DFT results

With HSE06, we obtain for Ba4Sn3O10 (I4/mmm) a calculated energy gap of 3.13 eV.

Measurements on AlAs (F-43m) find a band gap of 2.16 eV (298 K). With HSE06, we obtain for aluminum arsenide (AlAs) (No. 205) a calculated energy gap of 1.02 eV.

Calculations on Ni₂Ge₂STe₃ (No. 160) with HSE06 yield a calculated energy gap of 0.00 eV.

Calculations on CsRb₄Cl₅ (No. 71) with DD-RSH-CAM+SOC yield a calculated energy gap of 8.68 eV.

With PBEsol, we obtain for LaTi₂SnC (No. 123) a calculated energy gap of 0.00 eV.

With HSE06, we obtain for Zr4GeC2P (P-6m2) a calculated energy gap of 0.00 eV.

With GW (G0W0@HSE06), we obtain for In₂GaAlTe₄ (No. 5) a calculated energy gap of 1.39 eV.

Experimentally, unstrained Al4C3 (R-3m) has a band gap of 2.3 eV (single crystal, optical absorption). Calculations on rhombohedral Al4C3 (R-3m) (+1.8% shear strain between [0001] and [11-20]) with HSE06 yield a calculated energy gap of 2.12 eV.

Calculations on Ca₂AlAsO₆ (No. 225) (at the lattice parameters of Sr₂AlAsO₆) with AM05 yield a calculated energy gap of 1.52 eV.

With r2SCAN, we obtain for MnRu (No. 51) a calculated energy gap of 0.00 eV.

Calculations on GaAl₂N₂P (No. 119) with r2SCAN yield a calculated energy gap of 0.22 eV.

With GW (G0W0@r²SCAN), we obtain for Sn₂Ge₂SSe₃ (No. 6) a calculated energy gap of 1.14 eV.

Calculations on Ta2VSi6 (C222) with PBEsol yield a calculated energy gap of 0.00 eV.

With MN12-SX, we obtain for Tl2HgSiSe4 (I-42m) (-1.5% biaxial strain in the (100) plane) a calculated energy gap of 1.78 eV.

With r²SCAN0+SOC, we obtain for SbRhF₆ (No. 148) a calculated energy gap of 4.49 eV.

Calculations on InAlBAs₃ (No. 31) with optPBE-vdW yield a calculated energy gap of 0.36 eV.

With HSE06, we obtain for V₄AgAlC₂ (No. 187) a calculated energy gap of 0.00 eV.

With N12-SX, we obtain for Mg₂ZnO₃ (No. 156) (at 12 GPa) a calculated energy gap of 4.07 eV.

Calculations on InAl₃SbAs₃ (No. 156) (-3% biaxial strain parallel to (101̄0)) with r2SCAN yield a calculated energy gap of 0.72 eV.

With WC, we obtain for HfTi2 (P-62m) (on the lattice of HfZr2) a calculated energy gap of 0.00 eV.

With BLYP, we obtain for AlBN2 (P3m1) a calculated energy gap of 4.56 eV.

Calculations on Si₁₁C (No. 156) with HSEsol yield a calculated energy gap of 0.00 eV.

Calculations on YInSc2Te2 (P4mm) (+1.6% biaxial strain in the (001) plane) with LDA+SOC yield a calculated energy gap of 0.00 eV.

Calculations on Zr₂GeSiO₈ (No. 12) with r2SCAN yield a calculated energy gap of 1.90 eV.